Computed values

Crystal & Space group & System & measured & Theory & Remark & Result \\
\hline
Cr3C2N & P-62m & - & - & SCAN & doubtful & near-Fermi-level density of states (DOS, window half-width ≈ 0.2 eV) 0.383 states/eV per atom \\
cubic Heusler Mn3Ga & - & -0.5% isotropic strain within the (001) plane & - & DFT (PBE) & not the ground state; doubtful & near-Fermi-level density of states (DOS, window half-width ≈ 0.2 eV) 1.069 states/eV per atom; spin polarisation near the Fermi level -26.80 % \\
titanium tantalum vanadium nitride (TiTaVN3) & Imm2 & - & - & DFT-LDA & - & near-Fermi-level density of states (DOS, window half-width ≈ 0.2 eV) 0.573 states/eV per atom \\
Sr2CdOsO6 & Fm-3m & - & - & SCAN & - & near-Fermi-level density of states (DOS, window half-width ≈ 0.2 eV) 0.387 states/eV per atom; spin polarisation near the Fermi level 100 %; largest atomic spin magnetic moment 1.400 μ_B \\
CrGeSeTe & R3m & - & - & DFT (PBEsol) & - & near-Fermi-level density of states (DOS, window half-width ≈ 0.2 eV) 0.342 states/eV per atom; ⟨vF⟩ 6.663 10⁵ m/s; spin polarisation near the Fermi level 98.92 %; largest atomic spin magnetic moment 3.561 μ_B \\
HfMoCN & P3m1 & applied [11-20]–[0001] shear of +2.25% & - & DFT (PBE) & - & near-Fermi-level density of states (DOS, window half-width ≈ 0.2 eV) 0.371 states/eV per atom; ⟨vF⟩ 3.827 10⁵ m/s; energy relative to the unstrained structure 2.055 meV/atom; τ 2.683 GPa \\
zirconium titanium nitride (ZrTi4N5) & R-3m & +1.6% biaxial (0001) strain at constant perpendicular cell length & - & DFT-LDA & - & near-Fermi-level density of states (DOS, window half-width ≈ 0.2 eV) 0.405 states/eV per atom; energy relative to the unstrained structure 10.22 meV/atom; mean in-plane stress σ∥ (positive = tensile) 10.57 GPa \\
Ni & Fm-3m & - & ordered moment = 0.6 μB (for Ni, reduced to saturation at 0 K) & DFT (PBE) & - & near-Fermi-level density of states (DOS, window half-width ≈ 0.2 eV) 1.690 states/eV per atom; ⟨vF⟩ 2.742 10⁵ m/s; spin polarisation near the Fermi level -79.94 %; largest atomic spin magnetic moment 0.647 μ_B \\
FePd6Au intermetallic & P4/mmm & +0.5% isotropic strain within the (110) plane & - & DFT (PBE) & - & near-Fermi-level density of states (DOS, window half-width ≈ 0.2 eV) 0.983 states/eV per atom; spin polarisation near the Fermi level -33.54 %; largest atomic spin magnetic moment 3.300 μ_B; energy relative to the unstrained structure 0.640 meV/atom; mean in-plane stress σ∥ (positive = tensile) 1.310 GPa \\
CoCuAl5 intermetallic & Cm & - & - & DFT (PBE) & - & near-Fermi-level density of states (DOS, window half-width ≈ 0.2 eV) 0.445 states/eV per atom \\
HfTi3NbN5 & R3m & +1% biaxial strain in the (0001) plane, other dimensions held & - & DFT-LDA & - & near-Fermi-level density of states (DOS, window half-width ≈ 0.2 eV) 0.420 states/eV per atom \\
AgPd3Zn4 & R-3m & at 2 GPa & - & DFT (PBEsol) & - & near-Fermi-level density of states (DOS, window half-width ≈ 0.2 eV) 0.369 states/eV per atom \\
hafnium zirconium titanium nitride (HfZrTiN3) & P3m1 & +3% biaxial (0001) strain at constant perpendicular cell length & - & WC & - & near-Fermi-level density of states (DOS, window half-width ≈ 0.2 eV) 0.357 states/eV per atom \\
chromium boride (CrB) & Cmcm & +2% uniaxial deformation along [010] & - & DFT (PBEsol) & - & near-Fermi-level density of states (DOS, window half-width ≈ 0.2 eV) 0.674 states/eV per atom; ⟨vF⟩ 3.379 10⁵ m/s; energy relative to the unstrained structure 5.285 meV/atom; applied uniaxial stress (σ > 0 for tension) 10.32 GPa \\
Sn3CSi & R3m & - & - & DFT (PBE) & - & near-Fermi-level density of states (DOS, window half-width ≈ 0.2 eV) 0.230 states/eV per atom \\
ruthenium silicide (RuSi2) & I4/mmm & keeping the RuAl2 lattice & - & DFT (PBEsol) & - & near-Fermi-level density of states (DOS, window half-width ≈ 0.2 eV) 0.769 states/eV per atom; ⟨vF⟩ 4.498 10⁵ m/s \\